Computed values

When Cs$_{2}$F$_{4}$I$_{2}$Pd in C2/m (uniaxial strain ε = -0.5% along [010]) is calculated with DFT-PBE, the lattice parameter b is 7.340 angstrom.

We ran rev-vdW-DF2 on Ga<sub>2</sub>B<sub>2</sub>N<sub>3</sub>Sb in Pmm2, no. 25 (pressure: 2 GPa) (remark: doubtful) and found that its lattice parameter b is 6.015 angstrom.

When silica in Pna2<sub>1</sub>, no. 33 is calculated with DFT-PBEsol (remark: doubtful), the lattice parameter b is 7.013 angstrom.

When TiMnO4 in Cmmm is calculated with DFT-PBE (remark: doubtful), the lattice parameter b is 6.449 angstrom.

We ran DFT (LDA) on TaNbO<sub>5</sub> (tantalum niobium oxide) in Pm, no. 6 (+1% uniaxial strain parallel to [001]) (remark: doubtful) and found that its lattice parameter b is 3.805 angstrom, its average nearest-neighbor distance ⟨d<sub>NN</sub>⟩ is 1.893 angstrom and its minimum first-shell distance around O is 1.838 angstrom.

We ran DFT-PBEsol on CdCoO<sub>2</sub> (cadmium cobalt oxide) in Pmc2<sub>1</sub>, no. 26 (collinear AFM, moments changing sign from one (001) plane to the next) (remark: doubtful) and found that its lattice parameter b is 5.926 angstrom and its c is 5.512 angstrom.

We ran DFT-PBEsol on zinc metavanadate in C2, no. 5 and found that its lattice parameter b is 3.607 angstrom, its c is 6.736 angstrom, its ρ is 3.652 g cm⁻³, its average nearest-neighbor distance ⟨d<sub>NN</sub>⟩ is 1.733 angstrom, its conventional unit-cell parameter β is 95.25 deg and its minimum first-shell distance around Zn is 1.909 angstrom.

When SnWSe<sub>4</sub> (tin tungsten selenide) in P2/m, no. 10 is calculated with rev-vdW-DF2, the lattice parameter b is 3.587 angstrom, the c is 6.930 angstrom, the ρ is 7.137 g cm⁻³, the average nearest-neighbor distance ⟨d<sub>NN</sub>⟩ is 2.580 angstrom, the conventional unit-cell parameter β is 93.12 deg and the minimum first-shell distance around Sn is 2.803 angstrom.

When FePI in Pmn2<sub>1</sub>, no. 31 (+1% uniaxial strain parallel to [010]) is calculated with DFT-PBEsol (remark: doubtful), the lattice parameter b is 5.156 angstrom, the minimum first-shell distance around I is 2.577 angstrom and the longest I bond length in the first coordination shell is 2.872 angstrom.

We ran DFT-r2SCAN on an ultrathin sheet of ScTeCl (uniaxial Δa/a<sub>0</sub> = +2%, with a the shortest lattice vector) (remark: doubtful) and found that its lattice parameter b is 6.113 angstrom.

We ran DFT-r2SCAN on CdB4Sn in Pmmm (remark: doubtful) and found that its lattice parameter b is 4.101 angstrom.

When AgGaSSe in Pm, no. 6 (under biaxial strain of -1.5% in the (010) plane) is calculated with PBE+D3(BJ), the lattice parameter b is 3.840 angstrom, the c is 10.25 angstrom, the ρ is 6.434 g cm⁻³, the average nearest-neighbor distance ⟨d<sub>NN</sub>⟩ is 2.516 angstrom, the minimum first-shell distance around Ag is 2.489 angstrom and the (010) out-of-plane strain is 1.420 %.

We ran PBE+D3(BJ) on AlPS<sub>2</sub>Te<sub>2</sub> in C2, no. 5 (under biaxial strain of +1.5% in the (001) plane) (remark: doubtful) and found that its lattice parameter b is 9.628 angstrom.

We ran DFT-PBEsol on Au<sub>4</sub>PO<sub>4</sub>Br in C2/m, no. 12 (remark: doubtful) and found that its lattice parameter b is 3.515 angstrom and its average nearest-neighbor distance ⟨d<sub>NN</sub>⟩ is 2.168 angstrom.

We ran DFT-PBEsol on SnPtS<sub>2</sub>Te<sub>2</sub> in P2/m, no. 10 (under biaxial strain of -0.75% in the (001) plane) and found that its lattice parameter b is 3.874 angstrom, its c is 6.659 angstrom, its ρ is 7.341 g cm⁻³, its average nearest-neighbor distance ⟨d<sub>NN</sub>⟩ is 2.532 angstrom, its minimum first-shell distance around S is 2.394 angstrom and its longest S bond length in the first coordination shell is 2.651 angstrom.

We ran DFT-PBEsol on KSrFe<sub>4</sub>As<sub>4</sub> (potassium strontium iron arsenide) in C2/m, no. 12 and found that its lattice parameter b is 3.845 angstrom, its c is 7.666 angstrom, its ρ is 5.968 g cm⁻³, its average nearest-neighbor distance ⟨d<sub>NN</sub>⟩ is 2.484 angstrom and its conventional unit-cell parameter β is 107.3 deg.

When BIBO (bismuth triborate) (-2.4% uniaxial strain parallel to [001]) is calculated with DFT-PBEsol (remark: doubtful), the lattice parameter b is 5.149 angstrom. When BiB3O6 (monoclinic, C2) is measured, a = 7.116, b = 4.993, c = 6.508 Å (crystal structure from earlier work, on the paper's own axes).